First-principles data

crystal; space group; case; functional; remark; highest phonon wavenumber at q = 0 (without LO–TO splitting) [1/cm]; observed
hexagonal BaPt3Ga2; P6/mmm; -; DFT-PBEsol; without LO-TO splitting; 225; -
tetragonal Mg4LaAg; P4/mmm; -; DFT-PBEsol; without LO-TO splitting; 249; -
3C-AlN; -; -; DFT-r2SCAN; without LO-TO splitting; 667; AlN (F-43m): highest zone-centre phonon 646 cm⁻¹ (film, infrared spectroscopic ellipsometry)
Ba2Ir2RhAuB4; C222; -; DFT-HSE06; without LO-TO splitting; 660; -
tetragonal BeGaAlSe4; I-4; +1.6% biaxial (001) strain at constant perpendicular cell length; DFT-r2SCAN; without LO-TO splitting; 466; -
tetragonal ordered K0.5Cs0.5MgP; P4mm; -; DFT-PBEsol; without LO-TO splitting; 336; -
Y2Fe2Ga; Immm; -; DFT-HSE06; "doubtful; without LO-TO splitting"; 246; -
rhombohedral ordered BiSbS1.5Te1.5; R-3m; +6.75% [1-100]/[0001] shear strain; PET-MAD-S 1.6+D3(BJ) (machine-learned potential); without LO-TO splitting; 248; -